Computed values

Calculations on RuGa2 [P4/mmm] with PBEsol yield a transverse speed of sound in a polycrystal of 3.001 km/s and an elastic Debye temperature of 391.0 K. In the lab, RuGa2 (orthorhombic TiSi2 type, Fddd) shows a Debye temperature of 450 K (ceramic, from elastic constants, ultrasonic pulse echo).

With r²SCAN, we obtain for Be2SbN3 [Cmc21, orthorhombic] a transverse speed of sound in a polycrystal of 4.878 km/s and an elastic Debye temperature of 752.7 K.

With PBEsol, we obtain for Y4Sb3As [Pm-3m, cubic] a transverse speed of sound in a polycrystal of 2.635 km/s and an elastic Debye temperature of 288.8 K.

Calculations on CuPtF6 [R-3, rhombohedral] with PBEsol yield a transverse speed of sound in a polycrystal of 1.542 km/s and an elastic Debye temperature of 223.1 K.

Calculations on Cu2Al2SeSTe2 [C2, monoclinic] with PET-OMat-S (machine-learned potential) yield a transverse speed of sound in a polycrystal of 2.342 km/s and an elastic Debye temperature of 270.1 K.

With r²SCAN, we obtain for Pd3Cu [Pmm2] a transverse speed of sound in a polycrystal of 2.026 km/s and an elastic Debye temperature of 281.1 K.

With PBEsol, we obtain for CdZnAl2In2O8 [Cm, monoclinic] a transverse speed of sound in a polycrystal of 2.610 km/s and an elastic Debye temperature of 387.0 K.

With PBEsol, we obtain for BiSbGeO5 [Cm, monoclinic] a transverse speed of sound in a polycrystal of 2.369 km/s and an elastic Debye temperature of 321.9 K.

Calculations on BaRaTe6 [P-4] with PET-MAD-S 1.6 (machine-learned potential) yield a transverse speed of sound in a polycrystal of 1.546 km/s and an elastic Debye temperature of 152.8 K.

With r²SCAN, we obtain for BaMn2BiAs [I4mm, tetragonal] (remark: not the ground state; doubtful: it relaxed to a cell whose proportions differ from the given one's by over 8%) a transverse speed of sound in a polycrystal of 1.725 km/s and an elastic Debye temperature of 190.6 K.

Calculations on Nb6PdPt [Pm-3, cubic] with PET-OMAD-S (machine-learned potential) yield a transverse speed of sound in a polycrystal of 2.613 km/s and an elastic Debye temperature of 339.9 K.

Calculations on InAl2GaP2Sb2 [Pm, monoclinic] with PBEsol yield a transverse speed of sound in a polycrystal of 2.701 km/s and an elastic Debye temperature of 304.1 K.